DFT results

MS0 predicts that a (0001) film of Fe (about 8 Å thick) (remark: doubtful) has a work function of 4.99 eV. r²SCAN predicts that a (11-20) slab of TaMoN2 (No. 164) (8.6 Å thick film) has a work function of 3.66 eV. r²SCAN gives a (110) slab of Mn2Fe3Co2 (No. 12) (3.8 Å thick film) a work function of 4.17 eV. HSE predicts that a (11-20) slab of Hf4BiAsP2 (No. 187) (7.5 Å thick film) has a work function of 4.05 eV. GGA-PBEsol predicts that a (110) slab of Pt2AuZn3 (No. 123) (4.0 Å thick film) has a work function of 4.85 eV. rev-vdW-DF2 predicts that the (110) surface of Au8Ga2Sb (C2/m) (7.5 Å film) (remark: doubtful: the cells may differ in a second way, such as a distortion that only some of them made, so their differences needn't come from the stated change) has a work function of 4.90 eV. HSE gives a (100) slab of Pt3Ni (No. 139) (7.7 Å thick film) (remark: doubtful) a work function of 5.24 eV. GGA-PBEsol predicts that a (10-10) slab of La3FeAl3Si2 (No. 189) (18.3 Å thick film) has a work function of 2.97 eV. rVV10 predicts that an isolated sheet of NbSiSe (No. 129) (N = 2 layers) has a work function of 4.69 eV. HSE gives a (010) thin film of Sr2Ag2Ge (roughly 12 angstroms thick, using the ordered phase's crystallographic axes) a work function of 2.99 eV. r²SCAN gives the (001) surface of Nb2VC2 (C2/m) (22.1 Å film) a work function of 3.21 eV. GGA-PBEsol predicts that a (100) slab of SnSi4C (No. 44) (7.1 Å thick film) has a work function of 4.95 eV. LDA predicts that a (100) thin film of Ni3Ge (ca. 9 Å thick) has a work function of 4.83 eV. r²SCAN+D3(BJ)-ATM gives the (101) surface of CaSc2In3 (P4/mmm) (13.6 Å film) a work function of 3.48 eV. r²SCAN predicts that Ge substituting for Co in a sheet of CoAlCl6 (1 in 4) has a work function of 7.12 eV. When Ti (P63/mmc) is measured, the work function is 4.33 eV. r²SCAN gives a (11-20) slab of Ti (No. 166) (7.2 Å thick film) a work function of 3.31 eV. HSE gives a (100) slab of ordered Zr0.75Ti0.25N (No. 139) (6.7 Å thick film) a work function of 2.15 eV. GGA-PBEsol predicts that the (100) surface of BaAg2Sn2 (I4/mmm) (9.6 Å film) has a work function of 3.80 eV. r²SCAN gives a (100) slab of Zr4NbN4 (No. 87) (3.5 Å thick film) a work function of 2.76 eV. HSE predicts that a (110) slab of Sc3VRu4 (No. 123) (10.9 Å thick film) has a work function of 3.97 eV. GGA-PBEsol predicts that a (110) slab of SnPtGe (No. 216) (4.4 Å thick film) has a work function of 4.53 eV. r²SCAN predicts that a (110) slab of NbMoPd4 (No. 47) (4.5 Å thick film) has a work function of 4.70 eV. r²SCAN+rVV10 predicts that a (001) slab of WMo2O6 (No. 136) (4.0 Å thick film) has a work function of 3.36 eV. HSE gives a (101) slab of La2SbO2 (No. 139) (11.5 Å thick film) (remark: doubtful) a work function of 1.98 eV.